* Si: GGA-PBE isotropic shear modulus μ (Hill approximation) 62.67 GPa, Hill-averaged Young's modulus 152.2 GPa, second-order elastic constant C11 153.2 GPa, second-order elastic constant C12 56.80 GPa, second-order elastic constant C44 74.73 GPa; vs experimental value: shear modulus = 66.6 GPa (isotropic aggregate from single-crystal elastic data), Young's modulus = 160 GPa (diamond), C11 = 165.7 GPa (cubic, single crystal), C12 = 63.9 GPa (cubic, single crystal, 298 K), C44 = 79.2 GPa (293 K)
* Ba₃Zr₂HfO₉ (P4/mmm): SevenNet-0 (machine-learned potential) isotropic shear modulus μ (Hill approximation) 90.72 GPa, Hill-averaged Young's modulus 227.8 GPa, second-order elastic constant C11 292.0 GPa, second-order elastic constant C12 87.29 GPa, second-order elastic constant C13 87.11 GPa, second-order elastic constant C33 290.9 GPa
* CaB6 (Pm-3m): GGA-PBE isotropic shear modulus μ (Hill approximation) 84.37 GPa, Hill-averaged Young's modulus 212.9 GPa, second-order elastic constant C11 429.4 GPa, second-order elastic constant C12 8.77 GPa, second-order elastic constant C44 40.76 GPa; vs experimental value: Young's modulus = 451 GPa (298 K)
* Hf₄CN₃ (Pm-3m): PET-OMat-S (machine-learned potential) isotropic shear modulus μ (Hill approximation) 158.3 GPa, Hill-averaged Young's modulus 392.9 GPa, second-order elastic constant C11 530.6 GPa, second-order elastic constant C12 113.8 GPa, second-order elastic constant C44 131.6 GPa, VRH Poisson's ratio 0.241
* ZrS₂ (Fm-3m): MACE-MPA-0 (machine-learned potential) isotropic shear modulus μ (Hill approximation) 10.55 GPa, Hill-averaged Young's modulus 30.59 GPa, second-order elastic constant C11 162.6 GPa, second-order elastic constant C12 71.83 GPa, second-order elastic constant C44 1.31 GPa, VRH Poisson's ratio 0.450
* As₂SeTe₂ (R3m): PBE+D3(BJ) isotropic shear modulus μ (Hill approximation) 32.11 GPa, Hill-averaged Young's modulus 79.70 GPa, structural energy difference relative to the C2/m form -43.62 meV per atom, VRH Poisson's ratio 0.241
* ordered Ga₀.₅Al₀.₅As₀.₅Sb₀.₅ (P3m1): optB88-vdW isotropic shear modulus μ (Hill approximation) 33.31 GPa, Hill-averaged Young's modulus 82.81 GPa, second-order elastic constant C11 103.6 GPa, second-order elastic constant C12 34.09 GPa, second-order elastic constant C13 22.25 GPa, second-order elastic constant C33 119.1 GPa
* GeNb3C3Sn (Pm): PET-MAD-S 1.6 (machine-learned potential) isotropic shear modulus μ (Hill approximation) 29.66 GPa, Hill-averaged Young's modulus 81.18 GPa
* AlSb (F-43m), on the lattice of GaSb: r2SCAN+D3(BJ) isotropic shear modulus μ (Hill approximation) 32.86 GPa, Hill-averaged Young's modulus 84.22 GPa, second-order elastic constant C11 94.06 GPa, second-order elastic constant C12 49.35 GPa, second-order elastic constant C44 42.54 GPa; vs experimental value: unstrained AlSb (F-43m): shear modulus = 31.9 GPa, C11 = 87.69 GPa (single crystal, 298 K), C12 = 44.27 GPa (single crystal, 300 K); unstrained AlSb (sphalerite, F-43m): C44 = 41.55 GPa (300 K, ultrasonic wave propagation); unstrained AlSb (zincblende, F-43m): Young's modulus = 79.4 GPa (isotropic polycrystal average)
* CaCdZn10 (P6/mmm): MACE-MPA-0 (machine-learned potential) isotropic shear modulus μ (Hill approximation) 18.19 GPa, Hill-averaged Young's modulus 49.09 GPa, second-order elastic constant C11 72.54 GPa, second-order elastic constant C12 43.27 GPa, second-order elastic constant C13 38.90 GPa, second-order elastic constant C33 107.6 GPa
* MnFeCo₃Ni₃ (P-4m2): MEAM (force field) isotropic shear modulus μ (Hill approximation) 76.84 GPa, Hill-averaged Young's modulus 203.7 GPa, second-order elastic constant C11 264.8 GPa, second-order elastic constant C12 168.3 GPa, second-order elastic constant C13 154.8 GPa, second-order elastic constant C33 266.6 GPa
* Zn3CdS3Se (Amm2): GGA-PBE isotropic shear modulus μ (Hill approximation) 25.82 GPa, Hill-averaged Young's modulus 67.77 GPa, VRH Poisson's ratio 0.313, longitudinal wave speed c_L in a polycrystal 4.596 km s⁻¹, transverse wave speed c_T in a polycrystalline solid 2.400 km s⁻¹
* CdHgS2 (P-4m2): LDA isotropic shear modulus μ (Hill approximation) 16.91 GPa, Hill-averaged Young's modulus 46.66 GPa, second-order elastic constant C11 93.99 GPa, second-order elastic constant C12 42.22 GPa, second-order elastic constant C13 58.20 GPa, second-order elastic constant C33 76.03 GPa
* TiSiO₄ (I4₁md): MACE-MPA-0 (machine-learned potential) isotropic shear modulus μ (Hill approximation) 140.8 GPa, Hill-averaged Young's modulus 354.4 GPa, second-order elastic constant C11 466.0 GPa, second-order elastic constant C12 33.47 GPa, second-order elastic constant C13 173.9 GPa, second-order elastic constant C33 565.5 GPa
* ReCrO₄ (Immm): MACE-MPA-0 (machine-learned potential) isotropic shear modulus μ (Hill approximation) 87.20 GPa, Hill-averaged Young's modulus 229.5 GPa
* In₄P₃N (P-43m): GFN1-xTB (tight binding) isotropic shear modulus μ (Hill approximation) 24.71 GPa, Hill-averaged Young's modulus 66.05 GPa, second-order elastic constant C11 91.64 GPa, second-order elastic constant C12 55.25 GPa, second-order elastic constant C44 30.33 GPa, VRH Poisson's ratio 0.337
* Ge₂N₂O (Cmc2₁): GGA-PBEsol isotropic shear modulus μ (Hill approximation) 60.60 GPa, Hill-averaged Young's modulus 145.1 GPa
* YInN₂ (P4/mmm), at a pressure of 3 GPa: LDA isotropic shear modulus μ (Hill approximation) 116.0 GPa, Hill-averaged Young's modulus 289.5 GPa, second-order elastic constant C11 354.1 GPa, second-order elastic constant C12 103.5 GPa, second-order elastic constant C13 113.0 GPa, second-order elastic constant C33 349.9 GPa
* BHfN₂Cl (I-4m2): LDA isotropic shear modulus μ (Hill approximation) 33.25 GPa, Hill-averaged Young's modulus 93.24 GPa, second-order elastic constant C11 191.5 GPa, second-order elastic constant C12 154.9 GPa, second-order elastic constant C13 107.3 GPa
* SnSiS4 (Fmm2): MACE-MPA-0 (machine-learned potential) isotropic shear modulus μ (Hill approximation) 9.41 GPa, Hill-averaged Young's modulus 23.58 GPa, VRH Poisson's ratio 0.253, longitudinal wave speed c_L in a polycrystal 3.339 km s⁻¹, transverse wave speed c_T in a polycrystalline solid 1.921 km s⁻¹, θ_D from the mean sound velocity 204.8 K
* MoO₃ (Pm-3m), lattice fixed to that of ReO₃: PET-OMAD-S (machine-learned potential) isotropic shear modulus μ (Hill approximation) 120.5 GPa, Hill-averaged Young's modulus 311.7 GPa, second-order elastic constant C11 642.1 GPa, second-order elastic constant C12 57.39 GPa, second-order elastic constant C44 60.00 GPa, VRH Poisson's ratio 0.294
* GaAl₂P₃ (I-4m2): PET-OMat-S (machine-learned potential) isotropic shear modulus μ (Hill approximation) 48.15 GPa, Hill-averaged Young's modulus 120.2 GPa, second-order elastic constant C11 152.4 GPa, second-order elastic constant C12 28.86 GPa, second-order elastic constant C13 57.16 GPa, second-order elastic constant C33 123.8 GPa
* S (P3₁21): r²SCAN isotropic shear modulus μ (Hill approximation) 6.43 GPa, Hill-averaged Young's modulus 16.32 GPa, second-order elastic constant C11 7.78 GPa, second-order elastic constant C12 2.92 GPa, second-order elastic constant C13 5.41 GPa; vs experimental value: S (Fddd): Young's modulus = 19.5 GPa; S (orthorhombic, Fddd): shear modulus = 5.3 GPa (single crystal, 298 K, isotropic aggregate value)
* MgHgZn6S8 (P3m1): PET-MAD-S 1.6 (machine-learned potential) isotropic shear modulus μ (Hill approximation) 27.23 GPa, Hill-averaged Young's modulus 72.25 GPa, second-order elastic constant C11 106.8 GPa, second-order elastic constant C12 52.20 GPa, second-order elastic constant C13 43.75 GPa, second-order elastic constant C33 132.4 GPa